formula, space group, system, measured, theory, remark, result
hexagonal Ti2InN, #194, -, "a = 3.077, c = 14.021 Å (powder, X-ray diffraction)", DFT (r2SCAN), -, a-axis lattice constant 3.071 Å; cell parameter along the c axis 14.016 Å
"wz-AlN:Mg,Ti with 8.33% Mg and 8.33% Ti as percentages of all cation sites", -, "(0001) growth plane, -2% biaxial strain, disorder represented by a single quasi-random Al40Mg4Ti4N48 supercell", -, DFT (r2SCAN), not checked against measurements, unit-cell parameter a 3.088 Å; cell parameter c 5.055 Å
"lutetium-doped Al0.75Sc0.25N, hexagonal BN-like polymorph with planarity enforced, 2.08% cation-site doping", -, "relaxed lattice parameters and positions (zero stress), one Al35Sc12LuN48 SQS, no configurational averaging", -, DFT (r2SCAN), not checked against measurements, unit-cell parameter a 3.412 Å; cell parameter c 4.269 Å
fcc Ir, Fm-3m, -, "a = 3.84 Å (fcc, 298 K)", RPBE, -, a-axis lattice constant 3.8862 Å
wurtzite Al0.67Sc0.33N with Ge on 12.5% of the cation sites and compensating vacancies on 4.17% of the cation sites, -, "stress-free, one quasi-random Al24Sc16Ge6N48 cell", -, DFT (PBEsol), not checked against measurements, unit-cell parameter a 3.277 Å; cell parameter c 5.006 Å
Pca21-phase HfO2 doped with 6.25% Gd and 3.12% Ce (cation-site basis) and containing 1.56% compensating O vacancies (O-site basis), -, "relaxed lattice parameters and positions (zero stress), one Hf29Gd2CeO63 SQS, no configurational averaging", -, DFT-LDA, not checked against measurements, unit-cell parameter a 5.204 Å; b-axis lattice parameter 5.010 Å; cell parameter c 5.043 Å
orthorhombic ZrIrSi, #62, cell setting with b < a < c, "a = 6.557, b = 3.942, c = 7.413 Å (orthorhombic Co2Si-type, Pnma setting, powder X-ray diffraction, on the paper's own axes)", DFT (r2SCAN), -, a-axis lattice constant 6.566 Å; unit-cell parameter b 3.963 Å; cell parameter along the c axis 7.396 Å
wurtzite Al0.75Sc0.25N with La on 16.7% of the cation sites, -, "(0001) film at -1% biaxial strain, one quasi-random Al28Sc12La8N48 cell", -, r2SCAN+rVV10, not checked against measurements, unit-cell parameter a 3.330 Å; cell parameter c 5.262 Å
the 180° domain wall on (11-20) in wurtzite Al0.500Mg0.250Ti0.250N, -, "the armchair inversion boundary, one random arrangement of 240 sites", -, r2SCAN+rVV10, -, a (single domain) 3.230 Å; lattice parameter c of a single domain 4.997 Å
"Be-substituted wurtzite Al0.75Sc0.25N, 12.5% on cation sites, with 4.17% of N sites vacant to compensate", -, "relaxed lattice parameters and positions (zero stress), one Al30Sc12Be6N46 SQS, no configurational averaging", -, DFT-LDA, not checked against measurements, unit-cell parameter a 3.186 Å; cell parameter c 4.888 Å
rock salt AlN with Ca on 8.33% of the cation sites and Ti on 8.33% of the cation sites, -, "stress-free, one quasi-random Al40Ca4Ti4N48 cell", -, r2SCAN+rVV10, not checked against measurements, unit-cell parameter a 4.134 Å
zincblende AlN with 25% Y cation substitution, -, "relaxed lattice parameters and positions (zero stress), one Al36Y12N48 SQS, no configurational averaging", -, DFT (r2SCAN), not checked against measurements, unit-cell parameter a 4.588 Å
periodic stack of TiO2 and GeO2 (110) layers sharing one rutile lattice, -, "2 and 1 cation planes in turn, stress-free, space group Cmmm, the ideal rutile cell's axes a ≤ b", -, DFT-LDA, not checked against measurements, cell parameter a 4.506 Å; unit cell parameter b 4.506 Å; unit-cell edge length c 2.897 Å; V_f.u. 29.41 Å³
rock salt AlN, -, stress-free, -, DFT-LDA, -, unit-cell parameter a 4.011 Å
"wz-AlN:Mg,Si with 8.33% Mg and 8.33% Si as percentages of all cation sites", -, "(0001) growth plane, -3% biaxial strain, disorder represented by a single quasi-random Al40Mg4Si4N48 supercell", -, DFT (r2SCAN), not checked against measurements, unit-cell parameter a 3.019 Å; cell parameter c 5.070 Å
"scandium-doped GaN, hexagonal BN-like polymorph with planarity enforced, 25% cation-site doping", -, "on a wurtzite-phase (0001) template at +2% epitaxial strain, single quasirandom Ga36Sc12N48 supercell", -, DFT-LDA, not checked against measurements, unit-cell parameter a 3.304 Å; cell parameter c 4.676 Å
layered hexagonal AlN (layers constrained to be planar) with 50% of the cations replaced by Sc atoms that fill adjacent basal planes one after another, -, "no external stress, supercell composition Al24Sc24N48", -, DFT-LDA, -, unit-cell parameter a 3.523 Å; cell parameter c 4.194 Å
In-doped SrTiO3 perovskite with 1 In on Ti sites and 1 interstitial hydrogen per 4 f.u., -, "stress-free P1 cell, most stable ordering found, pseudocubic frame with a ≤ b ≤ c", -, DFT (PBEsol), not checked against measurements, cell parameter a 3.865 Å; unit cell parameter b 3.938 Å; unit-cell edge length c 4.098 Å; V_f.u. 62.37 Å³; average M–X–M angle between connected octahedra 165.3 deg; maximum deviation of the cell angles from 90° 0.3 deg
LaSn, Cmcm, axes c < a < b, "a = 4.763, b = 11.911, c = 4.409 Å (single crystal, single-crystal X-ray diffraction, on the paper's own axes)", DFT (PBEsol), -, a-axis lattice constant 4.768 Å; unit-cell parameter b 11.836 Å; cell parameter along the c axis 4.388 Å
NiSb2, Pnnm, axes c < a < b, "a = 5.17, b = 6.31, c = 3.83 Å (on the paper's own axes)", DFT (r2SCAN), -, a-axis lattice constant 5.186 Å; unit-cell parameter b 6.311 Å; cell parameter along the c axis 3.875 Å
perovskite (SrHfO3)_8 cell with 1 O missing and Sc occupying 2 of the Hf positions, -, "lowest-energy configuration found, zero stress, space group Pm, pseudocubic axes with a ≤ b ≤ c", -, r2SCAN+rVV10, not checked against measurements, cell parameter a 4.061 Å; unit cell parameter b 4.070 Å; unit-cell edge length c 4.079 Å; V_f.u. 67.42 Å³; average M–X–M angle between connected octahedra 158.0 deg; maximum deviation of the cell angles from 90° 0.2 deg
"wz-GaN:Be,Sn with 16.7% Be and 16.7% Sn as percentages of all cation sites", -, "relaxed lattice parameters and positions (zero stress), one Ga32Be8Sn8N48 SQS, no configurational averaging", -, DFT (r2SCAN), not checked against measurements, unit-cell parameter a 3.182 Å; cell parameter c 5.167 Å
"gallium-doped Al0.75Sc0.25N, hexagonal BN-like polymorph with planarity enforced, 8.33% cation-site doping", -, "on a wurtzite-phase (0001) template at 0% epitaxial strain, single quasirandom Al32Sc12Ga4N48 supercell", -, DFT (r2SCAN), not checked against measurements, unit-cell parameter a 3.227 Å; cell parameter c 4.530 Å
"wz-AlN:Li,V with 16.7% Li and 16.7% V as percentages of all cation sites", -, "relaxed lattice parameters and positions (zero stress), one Al32Li8V8N48 SQS, no configurational averaging", -, r2SCAN+rVV10, not checked against measurements, unit-cell parameter a 3.153 Å; cell parameter c 4.932 Å